HISS run on tetragonal Au3ZrSr2Sb4 in P-4m2, no. 115 finished: volume = 26.0 Å³ per atom
PBEsol run on orthorhombic ZnNiCoO4 in Imma, no. 74, 10 GPa finished: volume = 9.1 Å³ per atom
LDA run on tetragonal YC2 in I4/mmm, no. 139, uniaxially strained by +2% along [110] finished: volume = 13.2 Å³ per atom; vs measured: unstrained YC2 (I4/mmm): volume = 13.95 Å³/atom (diffraction)
EAM (force field) run on triclinic Fe7PdPt4 in P-1, no. 2 finished: volume = 12.4 Å³ per atom
LDA run on ZnRhSi2 in P4/nmm finished: volume = 14.0 Å³ per atom
HSE06 run on Li6TaBiO8 in Fmm2, -2% uniaxial strain along [010] finished: volume = 9.6 Å³ per atom
PBEsol run on rhombohedral TlLiKP in R3m, no. 160 finished: volume = 26.0 Å³ per atom
PET-OMat-S (machine-learned potential) run on Ba3FeSn2O9 in P-3m1 finished: volume = 14.3 Å³ per atom
r2SCAN run on orthorhombic Si2CSn in Pmm2, no. 25, 4.5 GPa finished: volume = 16.1 Å³ per atom
PET-OMat-S+D3(BJ) (machine-learned potential) run on C6H6N2O2 in Pna21 finished: volume = 9.0 Å³ per atom; vs measured: volume = 9.22 Å³/atom (100 K, diffraction)
AM05 run on α-Ta2C in P-3m1, no. 164 finished: volume = 13.6 Å³ per atom; vs measured: volume = 13.77 Å³/atom (293 K, diffraction)
MS-PBEl run on hexagonal AgCaAs in P-6m2, no. 187 finished: volume = 23.5 Å³ per atom; vs measured: AgCaAs (P-62m): volume = 21.32 Å³/atom (diffraction)
r2SCAN run on Rh3Pd5 in I-4m2 finished: volume = 14.5 Å³ per atom
PET-MAD-S 1.6 (machine-learned potential) run on tetragonal ZnSr3 in P4/mmm, no. 123, +2% equibiaxial strain in (001) finished: volume = 42.9 Å³ per atom
HSE06 run on orthorhombic InAuSr in Pnma, no. 62, +2.25% equibiaxial strain in (001) finished: volume = 27.0 Å³ per atom
r2SCAN run on Pt3PdNi4 in P4mm finished: volume = 13.0 Å³ per atom
r2SCAN run on cubic Ag3PO4 in P-43n, no. 218, uniaxially strained by -1.6% along [001] finished: volume = 13.6 Å³ per atom; vs measured: unstrained Ag3PO4 (P-43n): volume = 13.68 Å³/atom (diffraction)
HSE06 run on rhombohedral ordered Cs0.5Rb0.5O4Br0.5Cl0.5 in R3m, no. 160 finished: volume = 20.0 Å³ per atom
SCC-DFTB (tight binding) run on hexagonal diamond Si in P63/mmc, no. 194 finished: volume = 20.4 Å³ per atom; vs measured: Si (Fd-3m): volume = 20.02 Å³/atom (298 K, diffraction)
MACE-MPA-0 (machine-learned potential) run on Mn2Co4SiGe in P4/mmm, +2% biaxial strain in the (001) plane finished: volume = 11.6 Å³ per atom
PET-OMat-S (machine-learned potential) run on tetragonal Al3Co4Ti in I4/mmm, no. 139, 12 GPa finished: volume = 11.3 Å³ per atom
PET-OMat-S+D3(BJ) (machine-learned potential) run on Al3GaBP5 in Cm, +1% uniaxial strain along [001] finished: volume = 18.3 Å³ per atom
r2SCAN+D3(BJ) run on triclinic C8H6As2O2Te4 in P-1, no. 2, 1.5 GPa finished: volume = 14.8 Å³ per atom
CHGNet 0.3.0 (machine-learned potential) run on tetragonal CrTi4N4 in I4/m, no. 87, +3.6% equibiaxial strain in (001) finished: volume = 10.8 Å³ per atom